Simulation summary

Crystal; Space group; Theory; Remark; Atomic volume [Å³ per atom]; experiment
Fe2Ir; C2/m; DFT (r2SCAN); -; 12.9; -
GaNiFeNb; I4̄m2; r2SCAN+rVV10; -; 12.8; -
ordered BaMg₀.₂₅Cd₀.₇₅; Im3̄m; hybrid DFT (HSE06); -; 39.9; -
GaIn₃K₄S₈; P1; MACE-MPA-0 (machine-learned potential); -; 29.1; -
Al₃Fe₂Mn; P2/m; DFT (PBEsol); -; 11.9; -
CdHgSe2; Cm; SG4; -; 28.6; -
ZnAuAgPd₂; Cmcm; r2SCAN+SOC; -; 15.4; -
AlGaBSb₃; Cm; SevenNet-0 (machine-learned potential); -; 25.2; -
MnFeHfSi2; I-4m2; DFT (PBEsol); -; 13.6; -
CoCr₅Mn₃; Imm2; MACE-MPA-0 (machine-learned potential); -; 11.6; -
scandium arsenide; Cmcm; PET-MAD-S 1.6 (machine-learned potential); -; 21.0; ScAs (Fm-3m): volume 20.39 Å³/atom (diffraction)
WVGeSi₃; P4mm; DFT (r2SCAN); -; 13.4; -
MgCa₃SO₃; Amm2; MACE-MPA-0 (machine-learned potential); -; 15.2; -
Tl₂BaO₂; R3̄m; rev-vdW-DF2; doubtful: it relaxed to a cell whose proportions differ from the given one's by over 8%; 22.7; -
GaAl₂PN₂; C2; DFT (r2SCAN); -; 11.4; -
Zn₃Ca₂Sr; P4/mmm; BLYP; -; 26.8; -
chalcopyrite beryllium silicon nitride; -; hybrid DFT (HSE06); -; 8.3; BeSiN2 (Pna21): volume 8.36 Å³/atom (diffraction)
GaAl₄Zn₃; R3̄m; DFT (r2SCAN); -; 15.5; -
BiPdZr; Pmma; r2SCAN+D3(BJ); -; 23.8; -
Ir₅Mn; Cmmm; DFT (PBEsol); -; 13.6; -
BaSr3Mg2Si4O14; Cm; SevenNet-0 (machine-learned potential); -; 14.6; -
V₂Ti₃N₄; C2/m; r2SCAN+D3(BJ)-ATM; -; 9.9; -
AlCuSeTe; I2₁2₁2₁; DFT (r2SCAN); -; 24.4; -
BeHgZn3Te5; Imm2; DFT (r2SCAN); -; 28.6; -